Calculated properties

HSE06 gives a (001) slab of Bi$_{2}$SnBa (about 9 Å thick (on the ordered crystal's own axes), with P for the outermost Bi) (remark: doubtful: the cells may differ in a second way, such as a distortion that only some of them made, so their differences needn't come from the stated change) a work function φ of 3.7 eV.

LDA predicts that Zr substituting for Ta in TaFe4Zn in F-43m (1 in 4) has a substitutional energy of -0.3 eV.

GGA-PBEsol predicts that a neutral Si vacancy (site 2 of 3) in La2MnIr3Si4 in P-4m2 (30-atom cell) has a density of states within about 0.4 eV of the Fermi energy of 0.710 states/eV per atom, a spin polarization near the Fermi level of -13.46 %, a total magnetization of the cell of 6.611 Bohr magnetons and a maximum spin magnetic moment on a single atom of 2.405 Bohr magnetons.

LDA predicts that Ba2NaLiTe2F2 in P-4m2 has a calculated band-gap energy of 2.6 eV.

GGA-PBEsol gives the (010) facet of Hf$_{6}$C$_{5}$O in C2/m (4.9 Å film) a work function φ of 4.0 eV.

LDA gives an atomically thin sheet of TiHfS$_{2}$Se$_{2}$ in Pm (2 layers) a density of states within about 0.2 eV of the Fermi energy of 0.114 states/eV per atom.

r²SCAN gives Ga substituting for Sb in chalcostibite CuSbS2 in Pnma (1 in 8) a unit-cell edge length a of 6.107 angstrom, a b lattice parameter of 3.788 angstrom, a length of lattice vector c of 14.48 angstrom, a doped-site bond distance d$_{avg}$, averaged over the 3 nearest neighbours of 2.207 angstrom and an atomic volume change ΔΩ/Ω$_{0}$ of -0.324 %.

AM05 gives Y2ScAs2 in P4/mbm a density of states within about 0.4 eV of the Fermi energy of 0.760 states/eV per atom.

DD-r2SCANH predicts that SnCaO$_{3}$ in P2$_{1}$/c has a calculated largest spacing between adjacent energy levels near the Fermi level of 5.439 eV and a calculated highest occupied to lowest unoccupied eigenvalue gap of 5.439 eV. Experiment gives SnCaO3 (Pnma) a band gap of 4.4 eV (powder, diffuse reflectance).

HSE06+D3 predicts that TaCl$_{3}$Br in C2/m has a bulk modulus of 13 GPa.

HSE06 predicts that the point defect Mg$_\text{Ti}$ (12-fold site) in Ti$_{5}$Se$_{4}$ in I4/m (1 in 15) has a density of states within about 0.4 eV of the Fermi energy of 0.481 states/eV per atom.

r²SCAN predicts that Sn$_{3}$Pb$_{5}$Te$_{8}$ in Cmmm has a calculated largest spacing between adjacent energy levels near the Fermi level of 0.262 eV and a calculated highest occupied to lowest unoccupied eigenvalue gap of 0.262 eV.

rev-vdW-DF2 gives an atomically thin sheet of Mo$_{2}$STe$_{3}$ in Pmn2$_{1}$ (2 layers) (remark: doubtful) an E$_{vac}$ − E$_{CBM}$ of 3.9 eV.

r²SCAN predicts that a (100) slab of CoMnBaP$_{2}$ (about 8 Å thick, with Cu for the outermost Mn) (remark: doubtful) has a magnetization M of 0.1 μ_B/atom.

optB88-vdW gives the point defect Ni$_\text{Pt}$ in Ga$_{2}$Zn$_{2}$Pt$_{2}$Mg in R-3m (1 in 8) (remark: doubtful: it includes the strain energy of another functional's geometry) a substitutional energy of 1.0 eV.

r2SCAN+SOC predicts that Mg9Si5 in P63/m (remark: doubtful: it includes the strain energy of another functional's geometry) has a formation enthalpy of -0.1 eV/atom.

r²SCAN predicts that Au$_{2}$Rh$_{2}$Sr$_{4}$CN in I4/mmm has a volume per atom of 22 Å³/atom.

MACE-MPA-0 (machine-learned potential) predicts that the point defect V$_\text{Cd}$ (q = 0) (site 5 of 5) in Cd$_{5}$S$_{4}$Se in Cm (30-atom cell, from the pure elements) has a formation energy E$_{f}$ of 2.6 eV.

r²SCAN predicts that the (11-20) facet of GaHf$_{2}$N in R3m (6.3 Å film) has a work function φ of 3.4 eV.

GGA-PBEsol gives IrCo$_{5}$Cr$_{2}$ in I4/mmm (remark: doubtful) a bulk modulus of 228 GPa.

rVV10 predicts that AlSI in Pmn21 has a Voigt–Reuss–Hill shear modulus of 12.99 GPa, an E$_{Hill}$ of 32.30 GPa and a Poisson's ratio (Hill) of 0.244.

r²SCAN gives a neutral Hf-on-Nb antisite in HfNbRh6 in P4/mmm (32-atom cell, from the pure elements) a formation energy E$_{f}$ of -0.8 eV.

MS1 predicts that the (11-20) facet of Ba$_{2}$NH in P-3m1 (7.7 Å film) has a surface formation energy of 0.4 J m-2.

r2SCAN+rVV10+SOC gives the point defect P$_\text{As}$ in a sheet of Ni$_{5}$AsTe$_{2}$ (1 in 4) a substitutional energy of -0.7 eV.

r²SCAN predicts that Ga$_{3}$InPdSr in Cmcm has a Debye temperature from elastic wave velocities of 260.9 K.

vdW-DF-cx predicts that the (100) facet of ZnRh$_{2}$Y$_{2}$ in Immm (10.2 Å film) has a work function φ of 3.6 eV.

r²SCAN predicts that the (100) surface of Li3UO4 in I4/mmm (8.9 Å film) (remark: doubtful: it includes the strain energy of another functional's geometry) has a surface formation energy of 0.8 J m-2.

PBEsol+DMFT gives CdCo$_{2}$Si in Cmmm a long-time d-shell moment in the paramagnet (maximum over sites) of 0.192 Bohr magnetons, a highest instantaneous on-site magnetic moment of the d electrons of 1.331 Bohr magnetons and a quasiparticle mass renormalisation of 1.495.

EAM (force field) gives the (010) facet of NiPt$_{6}$Co$_{2}$ in Fmmm (22.5 Å film) a surface formation energy of 2.5 J m-2.

MACE-MPA-0 (machine-learned potential) predicts that W2Ru4IrPt in Amm2 has a formation enthalpy of -0.2 eV/atom.

HSE06 gives Hg$_{2}$Ba$_{4}$As$_{3}$P in Cm a volume per atom of 32 Å³/atom.

r2SCAN+D3(BJ)-ATM predicts that Ag$_{2}$CaSr in P4/mmm has a density of states within about 0.2 eV of the Fermi energy of 0.733 states/eV per atom and an average Fermi velocity of 5.163 10⁵ m/s.